Computed values

Within PET-OMat-S (machine-learned potential), Sc4IrPtGa2 in R-3m (remark: without LO-TO splitting) is found to have an ω_max(Γ) of 243 cm-1.
monoclinic tungsten diphosphide (+2.4% [001] uniaxial strain, lateral dimensions fixed) was studied in GGA-PBE, where its density of states N(E) averaged over approximately E_F ± 0.2 eV equals 0.281 states/eV per atom, its total energy per atom referenced to zero strain equals 9.407 meV atom⁻¹ and its σ (uniaxial, tension positive) equals 8.357 GPa.
When unstrained MnSiN2 (Pna21) is measured, the volume is 10.89 Å³/atom (diffraction). manganese silicon nitride (MnSiN₂) in No. 33 ((010) plane strained biaxially by -0.5%) was studied in GGA-PBEsol, where its atomic volume equals 10 Å^3/atom.
Within PET-OMAD-S (machine-learned potential), La₂WS₆ in No. 148 is found to have a formation energy of -1.2 eV atom⁻¹.
TaW₂N₃ in No. 187 was studied in DFT-LDA, where its formation energy equals -0.9 eV atom⁻¹.
Within GGA-PBEsol, SnSiO₄ in No. 65 (+1.5% equibiaxial strain in (001), other strain components zero) is found to have a total (electronic + ionic) dielectric constant of 14.
Within PET-OMat-S+D3(BJ) (machine-learned potential), Cd4Se3Te in P3m1 (-1.5% uniaxial strain along [0001]) is found to have a frequency of the lowest Γ-point optical mode (negative values denote imaginary frequencies) of 21.38 cm-1.
When K2NiF4 (I4/mmm) is measured, the ordered moment is 2 μB (K2NiF4 type, for Ni). layered perovskite potassium tetrafluoronickelate(II) was studied in r²SCAN, where its maximum atom-resolved spin moment equals 1.786 μ_B.
Ga₅C₃N in No. 186 (with the lattice vectors of Al₅C₃N) was studied in GGA-PBEsol, where its ⟨d_NN⟩ equals 1.925 angstrom and its mean radius of the first coordination shell around the gallium site equals 1.960 angstrom.
Fe₇Ni in No. 12 was studied in EAM (force field), where its G_VRH equals 77.03 GPa, its VRH-averaged elastic modulus E equals 203.5 GPa, its ν_H equals 0.321, its longitudinal wave velocity of the polycrystalline aggregate equals 5.996 km s⁻¹, its S-wave velocity of the polycrystalline material equals 3.080 km s⁻¹ and its elastic-constant Debye temperature T_D equals 455.1 K.
GeSi4 in R3m (+1.5% biaxial strain in the (0001) plane, other dimensions held) was studied in GFN1-xTB (tight binding), where its hole eff. mass (directional harmonic avg.) equals 0.291 m0, its total energy per atom referenced to zero strain equals 5.987 meV atom⁻¹ and its average in-plane stress (tensile positive) equals 2.708 GPa.
Within r²SCAN, Ag2CoBi in Fm-3m is found to have an atomic volume of 20 Å^3/atom.